TiGaSb(100) surface [No. 43], 3.9 Å thick film
functional: rev-vdW-DF2
work function: 4.6 eV

rutile GeO2 [No. 136]
functional: DFT (PBE)
lattice constant a: 4.470 Å
lattice constant c: 2.894 Å
density: 6.009 g/cm³
mean distance to the nearest neighbour: 1.892 Å
shortest distance between two atoms: 1.892 Å
observed: a = 4.394, c = 2.852 Å (rutile), density = 6.2777 g/cm³ (rutile, 298 K, X-ray density)

TiSiC2 [Cm]
functional: HSE03
calculated widest gap near the Fermi level: 1.413 eV
calculated gap between filled and empty levels: 1.413 eV

Pb2F2ClBr [No. 99], neutral fluorine vacancy defect (Vac_F), supercell size: 24 atoms
functional: DFT (PBEsol)
net spin moment of the cell: 1 μB
largest spin moment on one atom: 0.036 μB

CaSi, (100)-cut slab, around 11 angstroms thick, outermost calcium swapped out for strontium
functional: DFT (PBEsol)
mean distance to the nearest neighbour: 2.725 Å
height between the outermost atoms: 9.460 Å
distance from a replaced site to the nearest atom of the rest of the film: 3.076 Å

ordered Ge1.5Si1.5N4 [No. 6], neutral nitrogen vacancy defect (Vac_N) (site 6 of 8), supercell size: 28 atoms
functional: DFT (PBE)
remark: doubtful
net spin moment of the cell: 0.169 μB
largest spin moment on one atom: 0.036 μB

RhCo(10-10) surface [No. 166], 4.5 Å thick film
functional: DFT (PBEsol)
work function: 4.9 eV

Cu3Al [No. 59], neutral copper antisite on the aluminum site (Cu_Al), supercell size: 32 atoms
functional: DFT (r2SCAN)
density of states within about 0.4 eV of the Fermi level: 0.292 states/eV per atom

ordered Si0.5Ge0.5 [No. 8]
functional: PW91
volume: 22 Å³/atom

SrMg2FeH8(10-10) surface [No. 164], 3.9 Å thick film
functional: DFT (PBE)
remark: doubtful
calculated band gap: 1.7 eV

1T-HfS2 [P-3m1]
functional: MACE-MPA-0+D3(BJ) (machine-learned potential)
volume: 22 Å³/atom

Cu2OSe [No. 115], fluorine at the oxygen position (F_O), 25% F doping
functional: DFT-LDA
density of states within about 0.4 eV of the Fermi level: 0.409 states/eV per atom

CdI2-type MgI2, 2D sheet, 1 monolayer
functional: PBE+D3(BJ)
calculated smallest direct gap: 4.101 eV

Mo6C5(110) surface [No. 12], 4.4 Å thick film
functional: DFT (PBEsol)
work function: 4.0 eV

NaCrO2 [No. 12]
functional: DFT-LDA
largest spin moment on one atom: 2.889 μB

TiO2 [No. 62], nitrogen at the oxygen position (N_O) (2-fold site), substitution level 1/16
functional: DFT (r2SCAN)
remark: doubtful
calculated widest gap near the Fermi level: 1.234 eV
observed: undoped TiO2 (anatase, I41/amd): band gap = 3.2 eV

Al4GeO8 [C2/m], (001) surface, 15.2 Å film
functional: HSE06@PBE
ionization energy: 7.9 eV

ordered Hf0.5Ti0.5N(010) surface [No. 59], 6.6 Å thick film
functional: PET-OMAD-S (machine-learned potential)
surface energy: 1.4 J/m2

hcp Mg
functional: DFT (r2SCAN)
volume: 22 Å³/atom
observed: volume = 23.79 Å³/atom (diffraction)

corundum-type Ti2O3 [R-3c]
functional: PBE+U
calculated band gap: 0.0 eV
observed: band gap = 0.2 eV (corundum, 298 K)

CuZnAsBr [R3m], sheet, 2 layers
functional: DFT (r2SCAN)
density of states within about 0.2 eV of the Fermi level: 0.237 states/eV per atom

sinoite (Si2N2O), (010) facet, 11.0 Å thick film
functional: PW91
ionization energy: 6.6 eV

Ta2BP [R-3m], (11-20) surface, 8.3 Å film
functional: DFT (PBEsol)
surface energy: 2.8 J/m2

Li3Sb [Fm-3m], neutral Li vacancy (next to 4 Li and 4 Sb), 32-atom cell
functional: PW91
calculated gap between filled and empty levels: 0.000 eV